Calculated properties

compound & space group & case & theory & energy of Mn²⁺'s emission [eV] \\
\hline
SrZnO2 & Pnma & - & a hybrid's calculation of manganese's light (HSE06 ΔSCF on r2SCAN+U's structure, scaled to measurement) & 2.143 \\
CaZrGeO5 & P-1 & - & a hybrid's calculation of manganese's light (HSE06 ΔSCF on r2SCAN+U's structure, scaled to measurement) & 2.011 \\
sodalite-type Al$_6$Ca$_4$O$_{13}$ & - & ion: Mn2+, site: Al & a hybrid's calculation of manganese's light (HSE06 ΔSCF on r2SCAN+U's structure, scaled to measurement) & 2.227 \\
AlCa$_2$O$_3$I & No. 129 & ion: Mn2+ & a hybrid's calculation of manganese's light (HSE06 ΔSCF on r2SCAN+U's structure, scaled to measurement) & 1.899 \\
scheelite-type ZnSrF$_4$ & - & - & a hybrid's calculation of manganese's light (HSE06 ΔSCF on r2SCAN+U's structure, scaled to measurement) & 2.189 \\